First-principles data

When MnBe12 (No. 139) is calculated with r2SCAN+rVV10, the total magnetic moment per atom is 0.2 μ_B/atom.

We ran r2SCAN+D4 on Bi2Ge2Te5 (No. 156) and found that its total magnetic moment per atom is 0.0 μ_B/atom.

When KSmO2 (No. 166) is calculated with r2SCAN+rVV10 (remark: 4f moments left out), the total magnetic moment per atom is 0.0 μ_B/atom.

When FeV2O4 (No. 70) is calculated with r2SCAN+U, the total magnetic moment per atom is 0.0 μ_B/atom. In experiments on FeV2O4 (spinel, Fd-3m), the saturation moment per atom is 0.151 μB.

We ran r2SCAN on Sc3Ni2CuAl3 (P-6) and found that its total magnetic moment per atom is 0.0 μ_B/atom.

We ran r2SCAN on Cu2OF2 (No. 70) and found that its total magnetic moment per atom is 0.0 μ_B/atom.

When NaCa2Al3Si3 (No. 189) is calculated with r2SCAN, the total magnetic moment per atom is 0.0 μ_B/atom.

When LaZrF7 (Cmcm) is calculated with PBE0, the total magnetic moment per atom is 0.0 μ_B/atom.

We ran r2SCAN on chloryl fluoride (No. 9) and found that its total magnetic moment per atom is 0.0 μ_B/atom.

When KCoAsO4 (No. 148) is calculated with r2SCAN+U, the total magnetic moment per atom is 0.0 μ_B/atom. In experiments on it, the saturation moment per atom is 0.3143 μB (powder, in a saturating field, 2 K, SQUID magnetisation).

We ran PBE on Na4EuSi2Te6 (No. 5) and found that its total magnetic moment per atom is 0.5 μ_B/atom.

When KLi4ScS4 (No. 160) is calculated with r2SCAN, the total magnetic moment per atom is 0.0 μ_B/atom.

We ran r2SCAN on barium orthotitanate (No. 12) and found that its total magnetic moment per atom is 0.0 μ_B/atom.

When BiSnBr2 (P-3m1) is calculated with vdW-DF-cx, the total magnetic moment per atom is 0.0 μ_B/atom.

When vanadium(II) fluoride (No. 205) is calculated with r2SCAN+U+rVV10 (remark: the magnetic order is undecided), the total magnetic moment per atom is 0.0 μ_B/atom.

When WNiP2 (No. 194) is calculated with r2SCAN+rVV10, the total magnetic moment per atom is 0.0 μ_B/atom.